Computed values

CHGNet 0.3.0 (machine-learned potential) run on Cs2AgSbI6 in Fm-3m finished: average volume per atom = 44.8 Å3/atom
optB88-vdW run on HfWN2 (hafnium tungsten nitride) in P-6m2, +1.5% biaxial strain in the (0001) plane finished: average volume per atom = 11.1 Å3/atom
DFT (PBEsol) run on ordered Mg0.75Cd0.25F2 in Pmmm finished: average volume per atom = 12.1 Å3/atom
DFT (PBEsol) run on hexagonal La2O3 in P-3m1, +2.25% biaxial strain in the (0001) plane finished: average volume per atom = 16.2 Å3/atom; vs observed: unstrained La2O3 (Ia-3): volume 18.62 Å³/atom (diffraction)
PET-OMat-S (machine-learned potential) run on BiSi2NbO8 in I-4m2, +2.25% uniaxial strain along [001] finished: average volume per atom = 12.0 Å3/atom
SevenNet-0 (machine-learned potential) run on Sr2SnTiO6 in P4/mmm, started as P4mm finished: average volume per atom = 13.1 Å3/atom
PET-OMAD-S (machine-learned potential) run on CdHgS2 in R3m finished: average volume per atom = 25.0 Å3/atom
DFT (PBE) run on cubic perovskite PbTiO3 finished: average volume per atom = 12.5 Å3/atom; vs observed: PbTiO3 (P4mm): volume 12.63 Å³/atom (diffraction)
r2SCAN meta-GGA run on CaLaTi2O6 in Fm-3m finished: average volume per atom = 11.8 Å3/atom
PET-OMat-S (machine-learned potential) run on Hg2ZnTe3 (mercury zinc telluride) in C2, -1% biaxial strain in the (100) plane finished: average volume per atom = 31.3 Å3/atom
CHGNet 0.3.0 (machine-learned potential) run on ordered Ba0.5Sr0.5MnO3 in P63/mmc, +2% biaxial strain in the (0001) plane (remark: not the ground state) finished: average volume per atom = 13.3 Å3/atom
SevenNet-0 (machine-learned potential) run on PdFeZn2 in P4/mmm (remark: doubtful: it relaxed to a cell whose proportions differ from the given one's by over 8%) finished: average volume per atom = 13.8 Å3/atom
DFT (PBE) run on ordered Sn0.125Si0.375Ge0.5 in Cm, +0.8% biaxial strain in the (001) plane finished: average volume per atom = 24.0 Å3/atom
DFT (PBEsol) run on Cu2CeYSe4 (copper cerium yttrium selenide) in C2/m finished: average volume per atom = 23.2 Å3/atom
PBE+D3(BJ) run on chalcopyrite ZnGeAs2 in I-42d finished: average volume per atom = 22.6 Å3/atom; vs observed: volume 22.40 Å³/atom (diffraction)
DFT (PBEsol) run on SrPd5 intermetallic in P6/mmm finished: average volume per atom = 18.1 Å3/atom; vs observed: volume 18.37 Å³/atom (diffraction)